Computed values

[DFT (LDA)] Ag2SiTeO6 (R3, no. 146), (0001) biaxial strain, ε = +1.2%: strain normal to the (0001) plane = -1.230 %
[MACE-MPA-0 (machine-learned potential)] Sc3YIn2Ga3As9 (P31m, no. 157): lowest optical phonon at the zone centre (negative if imaginary) = 46.39 cm⁻¹
[DFT (r2SCAN)] Mn2IrCo (C2/m, no. 12), 7.5 GPa (remark: not the ground state): net magnetic moment = 1.12 μB/atom
[PBE+D3(BJ)] ordered InSe0.5S0.5 (P-6m2, no. 187): volume = 27.9 Å³/atom
[MACE-MPA-0+D3(BJ) (machine-learned potential)] ordered Mg0.5Zn0.5O (R-3m, no. 166), R-3m ordered phase, 38% dissimilar pairs: volume = 9.6 Å³/atom
[PBE+U] Eu3Ag8Sn3 (Pnnm): net magnetic moment = 1.53 μB/atom
[DFT (PBEsol)] ScLuO3 (P3m1, no. 156), (0001) biaxial strain, ε = +2.4%: energy relative to the unstrained cell = 12.26 meV/atom, mean in-plane stress, positive in tension = 7.085 GPa
[MACE-MPA-0 (machine-learned potential)] IrPt2NiSi4 (Pm, no. 6): lowest optical phonon at the zone centre (negative if imaginary) = 60.04 cm⁻¹
[PET-OMat-S+D3(BJ) (machine-learned potential)] hafnium nitride iodide, two-dimensional crystal, isotropic in-plane strain of -1% (remark: without LO-TO splitting): highest zone-center phonon frequency = 631 cm-1
[SevenNet-l3i5 (machine-learned potential)] ordered In0.75Sc0.25N (P3m1, no. 156): bulk modulus = 124 GPa
[Stillinger-Weber (force field)] 10H-zinc(II) sulfide, (10-10) biaxial strain, ε = -1.6%: volume = 19.5 Å³/atom; vs expt.: unstrained ZnS (10-layer polytype, P63mc): volume = 19.76 Å³/atom (diffraction)
[DFT (PBE)] Hf2Zr4CB5 (P3m1), -3% uniaxial strain along [0001]: density of states within about 0.4 eV of the Fermi level = 0.503 states/eV per atom
[MACE-MPA-0 (machine-learned potential)] In6PAs2Sb3 (Cm, no. 8): bulk modulus = 42 GPa
[DFT (PBEsol)] Si4CGe3 (Amm2, no. 38): density of states within about 0.2 eV of the Fermi level = 0.125 states/eV per atom
[WC] Ti3VO8 (C2/m, no. 12): formation energy = -3.11 eV/atom
[WC] fcc niobium metal: density of states within about 0.2 eV of the Fermi level = 1.557 states/eV per atom, mean Fermi velocity = 4.861 10⁵ m/s
[AM05] HfZrTaN3 (P3m1, no. 156) (remark: doubtful: it includes the strain energy of another functional's geometry): formation energy = -1.78 eV/atom
[PET-MAD-S 1.6 (machine-learned potential)] ordered Ta0.5Nb0.5P (Imm2, no. 44): lowest optical phonon at the zone centre (negative if imaginary) = 148.5 cm⁻¹
[PET-MAD-S 1.6 (machine-learned potential)] Hf3Ti4N7 (R-3m), +1.6% biaxial strain in the (0001) plane: volume = 10.6 Å³/atom
[DFT (LDA)] NbSiC2 (P3m1, no. 156), uniaxially strained by +2.4% along [0001]: density of states within about 0.4 eV of the Fermi level = 0.241 states/eV per atom
[PET-OMat-S (machine-learned potential)] Ag3Zn (Pm-3m): volume = 17.0 Å³/atom
[DFT (LDA)] CdSnBr4 (C2/m, no. 12): hole mass (harmonic mean over directions) = 1.030 m_e, shear modulus (Hill average) = 9.71 GPa, Young's modulus (Hill average) = 25.45 GPa
[PBE+D3(BJ)] Se5Te (C2, no. 5), (010) biaxial strain, ε = -3%: longest distance from Te to its first shell of neighbours = 2.643 Å, strain normal to the (010) plane = 3.365 %
[DFT (PBEsol)] face-centered cubic platinum, 4.5 GPa: lattice constant a = 3.897 Å, density = 21.89 g/cm³, mean distance to the nearest neighbour = 2.756 Å, shortest distance from Pt to its first shell of neighbours = 2.756 Å, longest distance from Pt to its first shell of neighbours = 2.756 Å, change in volume = -1.480 %; vs expt.: Pt (Fm-3m) at ambient pressure: density = 21.45 g/cm³ (pure); Pt (fcc, Fm-3m) at ambient pressure: a = 3.92 Å
[PET-MAD-S 1.6 (machine-learned potential)] ordered Zn0.5Hg0.5Te (P3m1, no. 156): bulk modulus = 42 GPa
[GFN1-xTB (tight binding)] ordered Ge0.25Si0.75 (R3m, no. 160), (0001) biaxial strain, ε = -1.2%: energy relative to the unstrained cell = 3.621 meV/atom, mean in-plane stress, positive in tension = -2.177 GPa
[DFT (r2SCAN)] SrTi2GeO6 (P4/mmm, no. 123): calculated smallest direct gap = 2.530 eV
[GFN1-xTB (tight binding)] rutile ruthenium oxide, (001) biaxial strain, ε = +1.2%: energy relative to the unstrained cell = 3.205 meV/atom, mean in-plane stress, positive in tension = 3.319 GPa
[r2SCAN+rVV10] rock-salt rubidium chloride (Fm-3m, no. 225): formation energy = -2.26 eV/atom; vs expt.: formation enthalpy = -430.5 kJ/mol (298 K, thermochemical table)
[GFN1-xTB (tight binding)] Bi3Te2Se (P3m1, no. 156): lowest optical phonon at the zone centre (negative if imaginary) = 13.28 cm⁻¹
[PW91] Rb2MgC2O6 (R-3m, no. 166) (remark: doubtful: it includes the strain energy of another functional's geometry): formation energy = -1.91 eV/atom
[LAK] trinickel tellurate (R3, no. 146): net magnetic moment = 0.20 μB/atom